Computed values

* C₁₈H₁₀F₂N₂O₄ (No. 2): r2SCAN+D3(BJ) unit-cell edge length a 3.958 Å, lattice constant b 8.490 Å, lattice parameter c 11.19 Å, mass per unit volume 1.664 g/cm3, ⟨dNN⟩ 1.173 Å
* barium calcium sulfide (Ba₂CaS₃) (No. 164): LDA computed bandgap 1.89 eV
* stannite-type CZGSe, -1% biaxial strain in the (100) plane: CAM-B3LYP average volume per atom 22.1 Å^3/atom [experimental value: unstrained Cu2ZnGeSe4 (I-42m): volume = 21.73 Å³/atom (diffraction)]
* Ta₅Mo₂ intermetallic (No. 166): PET-OMat-S (machine-learned potential) (remark: without LO-TO splitting) top zone-centre optical mode 210 cm⁻¹
* C₁₀H₁₄O₄Pt (No. 2), at 1.5 GPa: mBJ (remark: doubtful) hole effective mass (harmonic mean over directions) 2.039 m_0
* AgC₄P₃ (No. 46): HSE06+D3(BJ) (remark: doubtful) computed bandgap 0.42 eV
* Ti₄Co₃Ni intermetallic (No. 38): HSE06 DOS within ~0.2 eV of EF 0.407 states/eV per atom
* V₄Pt intermetallic (No. 69), at 12 GPa: MACE-MPA-0 (machine-learned potential) compression modulus 257 GPa
* C₂N₂O₆S₂ (No. 15), at 1.5 GPa: r2SCAN+D3(BJ) (remark: without LO-TO splitting) top zone-centre optical mode 1724 cm⁻¹
* V7Pt (I4/mmm): MACE-MPA-0 (machine-learned potential) compression modulus 212 GPa
* Ta₂RhNi₈ intermetallic (No. 12): r2SCAN average volume per atom 11.9 Å^3/atom
* In₆N₂P₃Sb (No. 6), +0.5% biaxial strain in the (010) plane: r2SCAN unit-cell edge length a 5.715 Å, lattice constant b 3.967 Å, lattice parameter c 12.32 Å, mass per unit volume 5.541 g/cm3, ⟨dNN⟩ 2.369 Å, minimum first-shell distance around Sb 2.755 Å
* indium gallium sulfide (In₅Ga₃S₈) (No. 156): rev-vdW-DF2 hole effective mass (harmonic mean over directions) 0.538 m_0
* Rh₇Tl intermetallic (No. 225): PET-OMat-S (machine-learned potential) lowest zone-center optical phonon frequency (negative if imaginary) 75.64 cm⁻¹
* TaSi₅CGe₅ (No. 156): GFN1-xTB (tight binding) DOS within ~0.4 eV of EF 0.729 states/eV per atom
* WCrNi (Imma), -1% biaxial strain in the (010) plane: r2SCAN DOS within ~0.2 eV of EF 1.081 states/eV per atom, ⟨σ∥⟩ (tension positive) -4.314 GPa
* InGaO₃ II, +1.12% shear strain between [11-20] and [0001]: GW (G0W0@r2SCAN) computed Eg^dir 3.576 eV [experimental value: unstrained InGaO3 (β-Ga2O3 type, C2/m): band gap = 3.3 eV (approximate)]
* Pd6Ni (C2/m): r2SCAN ⟨d⟩ from the Ni site to its 12 NNs 2.717 Å
* calcium lanthanum palladium arsenide (CaLaPd₂As₂) (No. 164): LDA DOS within ~0.2 eV of EF 0.317 states/eV per atom
* gallium aluminum phosphide (GaAl₃P₄) (No. 38): PBEsol (remark: doubtful) conduction-band effective mass 0.37 m_0
* In2Ga2Bi2AsSb (C2): mTASK computed bandgap 0.00 eV
* calcium palladium oxide (CaPd₄O₈) (No. 166), +3% biaxial strain in the (0001) plane, other dimensions held: r2SCAN ⟨σ∥⟩ (tension positive) 7.968 GPa
* MgGeP2 (I-42d): WC computed bandgap 1.34 eV [experimental value: MgGeP2 (sphalerite, F-43m): band gap = 2.0 eV]
* Ta4V2FeRu (P4/mmm): PBEsol unit-cell edge length a 3.093 Å, lattice parameter c 24.93 Å, mass per unit volume 13.68 g/cm3, ⟨dNN⟩ 2.677 Å
* indium scandium nitride (InSc₄N₅) (No. 87), +1.5% biaxial strain in the (001) plane: PBE0 computed Eg^dir 3.295 eV
* Cd₂SnSSe₂ (No. 164), on the lattice of Pb2SnSSe2: r2SCAN ⟨dNN⟩ 2.999 Å, ⟨d⟩ from the Cd site to its 6 NNs 2.976 Å
* AgSn₂Bi intermetallic (No. 11): PBEsol unit-cell edge length a 4.191 Å, lattice constant b 8.621 Å, lattice parameter c 5.851 Å, mass per unit volume 9.213 g/cm3, ⟨dNN⟩ 2.962 Å, ∠(a, c) of the conventional cell 109.1 deg
* GaAlB₂As₄ (No. 44): TPSSh computed bandgap 0.67 eV
* BaMg₂Si₂O₇ (No. 15), -1% uniaxial strain along [100]: r2SCAN (remark: doubtful) hole effective mass (harmonic mean over directions) 5.552 m_0
* vanadium niobium oxide (V₂Nb₂O₇) (No. 12), on the lattice of V2Ti2O7: r2SCAN DOS within ~0.4 eV of EF 0.363 states/eV per atom, spin polarisation of the electronic states near the Fermi level 60.37 %, max. atomic spin moment ms 2.147 μ_B
* manganese iron carbide (Mn₅FeC₂) (No. 31), at 2 GPa: r2SCAN average volume per atom 8.8 Å^3/atom
* FrRb₂SbTe₄ (No. 121): PET-MAD-S 1.6 (machine-learned potential) E_f -0.81 eV atom⁻¹